Computed values

Compound; Symmetry; System; Theory; Remark; Ionisation energy [eV]; measured
WMoSe4; C2/m; sheet, 1 layer; HSE06@PBE; -; 5.32; -
tiemannite (HgSe); -; (1 1 0) face, 15.5 Å film; HSE06+D3(BJ); -; 5.78; HgSe (F-43m): ionisation energy 5.8 eV (photoelectric threshold)
In2GaSe3; P1; sheet, 1 layer; HSE06@PBE; -; 6.34; -
Bi₄Sb₂Te₃S₆; -; freestanding sheet; r2SCAN; -; 5.67; -
rhombohedral WS₂; -; freestanding sheet, 5 layers; HSE06@PBE; doubtful; 5.31; WS2 (R3m): ionisation energy 5.74 eV (film, 1 layer)
ZrTiSn₂S₈; P2; freestanding sheet, 2 layers; LDA; -; 6.67; -
WMoO4; Cm; sheet, 2 layers; LDA; -; 6.70; -
Ga₃PAsSb; P3m1; (112̄0) face, 8.2 Å film; LDA; -; 4.97; -
scheelite LaNbO₄; -; (0 0 1) face, 11.5 Å film; HSE06@PBE; -; 8.05; -
Cd₃SSeTe; Imm2; (1 0 0) face, 8.9 Å film; revTPSS; -; 5.48; -
1T-SnSSe; -; freestanding sheet, 4 layers; PBE+D3(BJ); doubtful; 5.46; -
wurtzite BP; P63mc; (10-10) surface, 13.8 Å film; PBE; -; 4.96; -
CaPbS2; R-3m; (11-20) surface, 8.1 Å film; rSCAN; -; 4.64; -
ordered Mg₀.₅Zn₀.₅O; P3m1; (112̄0) face, 8.2 Å film; optB86b-vdW; -; 5.89; -
alpha-SnS; Pnma; (1 1 0) face, 3.8 Å film; MS2; -; 5.30; SnS (Pnma): ionisation energy 4.71 eV (single crystal, 300 K, XPS)
BiTeI; P3m1; freestanding sheet, 3 layers; r2SCAN+D3(BJ); doubtful; 6.16; -
GeSi₅; P3m1; (112̄0) face, 7.8 Å film, hydrogen-capped; r2SCAN; -; 4.88; -
tolbachite (CuCl₂); -; freestanding sheet, 4 layers; PBE0; -; 8.37; -
Zn₂NCl; Pna2₁; (1 0 0) face, 9.1 Å film; HSE06; -; 6.43; -
GaAlNAs; P3m1; (112̄0) face, 5.3 Å film; LDA; -; 5.18; -
α-quartz SiO₂; -; (0001) face, 18.4 Å film; r2SCAN; -; 8.76; SiO2 (amorphous): ionisation energy 9.4 eV
NaLaO2; I41/amd; (001) surface, 11.4 Å film; PBEsol; -; 3.23; -
GeSi₂; P3m1; (112̄0) face, 7.9 Å film, hydrogen-capped; LDA; -; 4.79; -
BaSe₂; C2/c; (0 1 0) face, 4.8 Å film; HSE06@PBE; -; 5.81; -